We ran LDA (VWN) on 1T-SnS₂ (+2.4% biaxial strain in the (0001) plane) and found that its calculated smallest direct gap is 0.851 eV. In experiments on unstrained SnS2 (P-3m1), the smallest direct gap is 2.88 eV (optical measurement).
When orthorhombic SnSiO₄ (Cmmm) (-1.2% biaxial strain in the (010) plane) is calculated with LDA (VWN), the calculated smallest direct gap is 2.405 eV.
We ran PBEsol on tetragonal In₂AlPSb₂ (I4̄m2) and found that its calculated smallest direct gap is 0.198 eV.
When NaI (Fm-3m) is calculated with PBEsol0, the calculated smallest direct gap is 5.146 eV. In experiments on NaI (Fm-3m), the band gap is 5.9 eV (rock salt, mostly low-temperature values).
We ran HSE06@PBE on hexagonal MgS (P6₃mc) and found that its calculated smallest direct gap is 4.493 eV.
When rhombohedral Cs₄GaNbBr₁₂ (R3̄m) (+0.5% uniaxial strain along [1-100]) is calculated with HSE06@PBE, the calculated smallest direct gap is 1.832 eV.
We ran HSE06@PBE on monoclinic Mg₄S₃Te (Cm) (at 4 GPa) and found that its calculated smallest direct gap is 2.946 eV.
We ran LAK on orthorhombic Hf₃ZrO₈ (Amm2) (+5.4% shear strain between [010] and [100]) and found that its calculated smallest direct gap is 4.780 eV.
We ran GW (G₀W₀@LDA) on B1 NaCl and found that its calculated smallest direct gap is 7.977 eV. In the lab, it shows a band gap of 8.5 eV (NaCl type).
We ran HSEsol on SiGe (Cm) and found that its calculated smallest direct gap is 1.496 eV.
When orthorhombic La₃ReO₈ (Cmcm) (+3.38% shear strain between [010] and [100]) is calculated with PBEsol, the calculated smallest direct gap is 1.841 eV.
We ran WC on triclinic Al₅GaAs₄Sb₂ (P1) and found that its calculated smallest direct gap is 0.737 eV.
When zinc-blende GaP (+1.2% biaxial strain in the (001) plane) is calculated with HSE06@PBE, the calculated smallest direct gap is 2.235 eV. Measurements on unstrained GaP (zincblende, F-43m) find a smallest direct gap of 2.78 eV (300 K).
We ran SCAN on rock-salt YN (+0.8% biaxial strain in the (001) plane) and found that its calculated smallest direct gap is 1.000 eV. In the lab, unstrained YN (Fm-3m) shows a smallest direct gap of 1.45 eV (powder, optical absorption edge).
When anatase-type SnO₂ (I4₁/amd) is calculated with SCAN, the calculated smallest direct gap is 2.653 eV. Experiment gives SnO2 (P42/mnm) a band gap of 3.7 eV (n-type).
We ran mBJ on tetragonal PbTi₂SnO₆ (P4/mmm) (at 3 GPa) and found that its calculated smallest direct gap is 1.554 eV.
We ran GLLB-SC on BaSnTe2 (R-3m) and found that its calculated smallest direct gap is 2.186 eV.
When orthorhombic CaCdAsBr (Pmm2) (at 1 GPa) is calculated with PW91, the calculated smallest direct gap is 1.524 eV.
We ran B3LYP on Ge5C3 (P-43m) (+1% uniaxial strain along [001]) and found that its calculated smallest direct gap is 0.548 eV.
When orthorhombic SnTiO₃ (Imma) is calculated with WC, the calculated smallest direct gap is 0.629 eV.
When trigonal PbTaAsO₆ (P312) is calculated with PBE, the calculated smallest direct gap is 1.486 eV.
We ran HSE06 on a 2D sheet of Pt₃SSe₅ (on the lattice of Sn3SSe5) and found that its calculated smallest direct gap is 1.966 eV.
We ran LDA (VWN) on monoclinic Ge₄S₂SeTe (Pm) and found that its calculated smallest direct gap is 0.703 eV.
When monoclinic Zr₃SiO₈ (P2/m) (at 10 GPa) is calculated with r²SCAN, the calculated smallest direct gap is 3.357 eV.